Simulation summary

We ran GLLB-SC on Cd2Cl6Hg (No. 12) and found that its hole conductivity effective mass (directional harmonic mean) is 1.733 m₀.
We ran HSEsol on a 2D form of GaIn3SSe3 (No. 8) (1L) (remark: doubtful) and found that its conduction band minimum below the vacuum level is 4.01 eV.
We ran optB86b-vdW on Al2O6ScTi (No. 146) (remark: doubtful) and found that its density of states within about 0.4 eV of the Fermi energy is 0.352 states/eV per atom and its spin polarization near the Fermi level is 96.79 %.
Experimentally, Bi2Pt (P31m) has a = 6.571, c = 6.171 Å (trigonal layered, noncentrosymmetric P31m, single crystal, single-crystal X-ray diffraction). We ran r2SCAN on t-Bi2Pt and found that its cell parameter a is 6.624 Å and its c-axis length is 6.345 Å.
When Sb substituting for Ge (next to 1 Se and 5 Te) in Sn4Ge2Se3Te3 (Pm) (1 in 4) is calculated with PBEsol, the substitution energy E_sub is 0.56 eV.
We ran PBEsol+D3 on a sheet of AlOCl (Pmmn) (1 layer) and found that its calculated bandgap is 6.02 eV.
When a (010)-oriented BGaMn2 surface (No. 31) (12.9-Å-thick slab) is calculated with PBEsol, the net magnetic moment μ is 1.00 μB per atom.
We ran PBEsol+D3(BJ) on Al2AsGaP2 (No. 156) and found that its calculated minimum direct band gap is 1.699 eV.